Calculated properties

| crystal | symmetry | functional | formation energy [eV/atom] | experimental value |
|---|---|---|---|---|
| Li4SrN2 | I41/amd | r²SCAN+rVV10 | -0.55 | - |
| indium monobromide | P4/nmm | optB86b-vdW | -0.67 | InBr (Cmcm): formation enthalpy -0.8996 eV/atom (298 K) |
| CsRb3Ta4O12 | R3m | r²SCAN | -2.78 | - |
| LiCu2AlP2 | P-3m1 | r²SCAN | -0.26 | - |
| Rb2CdCr2O8·2H2O | P-1 | r²SCAN+rVV10 | -1.71 | - |
| Ti2Ga | P6_3/mmc | r²SCAN | -0.45 | formation enthalpy -117 kJ/mol, or -0.404 eV per atom (give or take 0.015, by high-temperature direct synthesis calorimetry) |
| NaAlO2 | I-42d | r²SCAN | -2.79 | NaAlO2 (Pna21): formation enthalpy -1135.1 kJ/mol (298 K) |
| potassium hexafluorobismuthate(V) | Ia-3 | r²SCAN+rVV10 | -2.42 | - |
| V2WO8 | Cm | r²SCAN | -2.39 | - |
| Al2CF2 | P-3m1 | r²SCAN+D4 | -1.78 | - |
| Li4PdPt3 | P-6m2 | optB86b-vdW | -0.55 | - |
| Ce6LuGa | Fm-3m | PBEsol | -0.03 | - |
| CsSnSiH | P3m1 | HSE06 | -0.12 | - |
| SbF3 | Pnma | rev-vdW-DF2 | -2.38 | SbF3 (orthorhombic, Ama2): formation enthalpy -2.372 eV/atom (298 K) |
| LiAgTe | P6_3mc | r²SCAN+rVV10 | -0.58 | - |
| Li2OsSi | F-43m | r²SCAN | -0.20 | - |